First-principles data

- half-Heusler titanium nickel tin: DFT-PBEsol Poisson's ratio (Hill average) 0.273, longitudinal speed of sound in a polycrystal 5.656 km/s, transverse speed of sound in a polycrystal 3.160 km/s, elastic Debye temperature 408.6 K [experiment: Poisson's ratio 0.271 (half-Heusler, polycrystal, hot-pressed), Debye temperature 417 K (calorimetric, low-temperature specific heat)]
- Co6FeW (space group I4/mmm), on the lattice of WFeIr6: DFT-PBEsol longitudinal speed of sound in a polycrystal 3.454 km/s, transverse speed of sound in a polycrystal 2.377 km/s, elastic Debye temperature 320.1 K